{"compound": "MgNi3P2", "space_group": "C2/m, No. 12", "method": "PBEsol", "formation energy [eV per atom]": -0.6}
{"compound": "Hf4Cd4InAl", "space_group": "Cmmm, No. 65", "system": "NSP calculation", "method": "r2SCAN+rVV10", "formation energy [eV per atom]": -0.2}
{"compound": "U6Ni3Cu3Sb8", "space_group": "C2", "method": "r2SCAN", "formation energy [eV per atom]": -0.6}
{"compound": "Sr16FeV7O32", "space_group": "P4/mmm, No. 123", "method": "r2SCAN+U", "formation energy [eV per atom]": -3.0}
{"compound": "Fe5CoGa2", "space_group": "P-4m2, No. 115", "method": "r2SCAN", "formation energy [eV per atom]": -0.1}
{"compound": "Zn7Hf8SbF48", "space_group": "P-1, No. 2", "method": "PBE0", "formation energy [eV per atom]": -3.4}
{"compound": "ScPt12B6", "space_group": "Cmc21, No. 36", "method": "r2SCAN", "formation energy [eV per atom]": -0.4}
{"compound": "PbY2O2", "space_group": "I4/mmm, No. 139", "method": "PBEsol", "formation energy [eV per atom]": -2.6}
{"compound": "MoMn2B4", "space_group": "Immm, No. 71", "method": "r2SCAN", "formation energy [eV per atom]": -0.4}
{"compound": "baddeleyite (zirconia)", "system": "NSP calculation", "method": "r2SCAN", "formation energy [eV per atom]": -3.7, "expt.": "ZrO2 (monoclinic, P21/c): formation enthalpy -1080 kJ/mol (298 K)"}
{"compound": "AsPO5", "space_group": "P212121, No. 19", "method": "r2SCAN", "formation energy [eV per atom]": -1.7}
{"compound": "SmThN2", "space_group": "R-3m", "method": "r2SCAN", "formation energy [eV per atom]": -1.8}
{"compound": "NdTe2Se", "space_group": "Cmcm", "method": "optB86b-vdW", "formation energy [eV per atom]": -1.2}
{"compound": "ThGa2", "space_group": "I41/amd, No. 141", "method": "PBEsol", "formation energy [eV per atom]": -0.7, "expt.": "formation enthalpy -0.5711 eV/atom (298.15 K, high-temperature gallium solution calorimetry)"}
{"compound": "double perovskite Ba2NiMoO6", "space_group": "Fm-3m", "method": "r2SCAN+U+rVV10", "formation energy [eV per atom]": -2.5}
{"compound": "scandium monoxide", "space_group": "Pmmn, No. 59", "method": "PBEsol", "formation energy [eV per atom]": -3.0}
{"compound": "Hf3ZrN4", "space_group": "Pm-3m", "method": "r2SCAN", "formation energy [eV per atom]": -1.9}
{"compound": "Ti5VC3", "space_group": "C2/m, No. 12", "method": "r2SCAN", "formation energy [eV per atom]": -0.7}
{"compound": "Tl4PbTe3", "space_group": "I4/mcm, No. 140", "method": "r2SCAN+rVV10", "formation energy [eV per atom]": -0.4}
{"compound": "BaTa2V2O11", "space_group": "R-3m, No. 166", "method": "HSE06", "formation energy [eV per atom]": -2.9}
{"compound": "MgHg2CdS4", "space_group": "I-42m", "method": "r2SCAN+rVV10", "formation energy [eV per atom]": -0.7}
{"compound": "yttrium hexacyanocobaltate", "space_group": "P63/mmc, No. 194", "method": "r2SCAN", "formation energy [eV per atom]": -0.1}
{"compound": "ScHf2N3", "space_group": "P-3m1, No. 164", "method": "r2SCAN+rVV10", "formation energy [eV per atom]": -2.1}
{"compound": "ScPdAg2", "space_group": "I4/mmm, No. 139", "method": "r2SCAN", "formation energy [eV per atom]": -0.5}
{"compound": "Pb2Pa2O7", "space_group": "Cmmm, No. 65", "method": "r2SCAN", "formation energy [eV per atom]": -2.9}
{"compound": "BaAc8Ir4", "space_group": "C2/m", "method": "r2SCAN", "formation energy [eV per atom]": -0.6}
{"compound": "GaSb3O6", "space_group": "Cmc21", "method": "r2SCAN+rVV10", "formation energy [eV per atom]": -1.5}
{"compound": "TaNi2Se2", "space_group": "Pnma", "method": "r2SCAN+rVV10", "formation energy [eV per atom]": -0.6}
{"compound": "BaPd5Sn3", "space_group": "Cmcm, No. 63", "method": "r2SCAN", "formation energy [eV per atom]": -0.6}
{"compound": "SrLaGa3", "space_group": "Cmcm, No. 63", "method": "r2SCAN+rVV10", "formation energy [eV per atom]": -0.7}
{"compound": "zirconium digermanide", "space_group": "Fddd, No. 70", "method": "r2SCAN", "formation energy [eV per atom]": -0.5}
{"compound": "Pr2CoGa4Si2", "space_group": "I4/mmm, No. 139", "method": "r2SCAN", "formation energy [eV per atom]": -0.5}